DFT results

1. wolframite nickel tungstate, Cu on the Ni site (CuNi), 1-in-4 replacement: vdW-DF theoretical maximum bandgap in the neighbourhood of the Fermi energy 0.368 eV, theoretical HOMO-LUMO gap 0.000 eV [experiment: NiWO4 (P2/c): optical gap = 3.0 eV (from a Tauc plot that assumes an indirect gap, at room temperature, by optical absorption, on a platelet of compacted powder)]
2. ordered Cd0.4Zn0.6Se [I-4m2, #119]: HSE06 theoretical maximum bandgap in the neighbourhood of the Fermi energy 1.895 eV, theoretical HOMO-LUMO gap 1.895 eV
3. CdFRaSb [P4/nmm, #129]: HSE06 theoretical maximum bandgap in the neighbourhood of the Fermi energy 0.720 eV, theoretical HOMO-LUMO gap 0.720 eV
4. HfNb3O6 [R-3, #148], Se on the O site (SeO) (3-fold site), 1-in-24 replacement: HSE06 theoretical maximum bandgap in the neighbourhood of the Fermi energy 1.857 eV, theoretical HOMO-LUMO gap 1.857 eV
5. wurtzite-stannite CZTS: HSE06 theoretical maximum bandgap in the neighbourhood of the Fermi energy 1.337 eV, theoretical HOMO-LUMO gap 1.337 eV
6. Br2I2Nb [Immm, #71]: GW (G0W0 from r2SCAN) theoretical maximum bandgap in the neighbourhood of the Fermi energy 1.728 eV, theoretical HOMO-LUMO gap 1.728 eV
7. ordered MgGe0.5Si0.5O3 [P21/c, #14], neutral Ge vacancy (VGe), 40 atoms/cell: DD-RSH-CAM (remark: doubtful) theoretical maximum bandgap in the neighbourhood of the Fermi energy 3.803 eV
8. BeZn4Se3Te2 [Imm2], Li substituting for Zn (site 2 of 4), 1 in 12: r2SCAN theoretical maximum bandgap in the neighbourhood of the Fermi energy 1.694 eV, theoretical HOMO-LUMO gap 0.000 eV